First-principles data

* LiGeO2F (C2/m, No. 12): r²SCAN+rVV10 volume 9.4 Å³ per atom
* NiAg4Sn4 (P-6m2, No. 187): r2SCAN meta-GGA net moment 0.00 μB per atom
* (115) Be2Ga2Al4O11 surface (C2/c, No. 15): DFT (PBEsol) surface energy 1.52 J/m²
* PbGaF7 (Imma, No. 74): r²SCAN+rVV10 bulk modulus 37 GPa
* Pt3InSn5 (C2/m), (20-1) surface: r2SCAN meta-GGA work function 4.33 eV
* AgHgF3 (R3c, No. 161): HSE06 hybrid DFT theoretical band gap 1.65 eV
* TiVCN (P4/nmm, No. 129): r2SCAN meta-GGA (remark: the magnetic order is undecided) net moment 0.00 μB per atom
* Zn4O(AsO4)2 (P21/c, No. 14): r2SCAN meta-GGA volume 11.9 Å³ per atom [experiment: volume 11.92 Å³/atom (diffraction)]